Computed values

crystal, symmetry, case, method, remark, result, measured
Bi4S3Te3, R3m, +1% biaxial strain in the (0001) plane, MACE-MPA-0+D3(BJ) (machine-learned potential), -, E_strain 1.193 meV atom⁻¹; average in-plane stress (tensile positive) 0.632 GPa, -
LuNbO4, #115, cell parameters taken from ScNbO4, PBEsol0, -, computed minimum direct band gap 4.240 eV, -
hexagonal CdTe, -, -, Stillinger-Weber (force field), without LO-TO splitting, highest-frequency Γ mode without LO–TO splitting 204 1/cm, CdTe (F-43m): highest zone-centre phonon 141 cm⁻¹ (Raman scattering)
Sr2ZrHfO6, #38, under an applied pressure of 6 GPa, DFT (PBE), -, longest O–neighbour distance in the first coordination sphere 2.080 Å; ΔV/V0 -3.647 %, -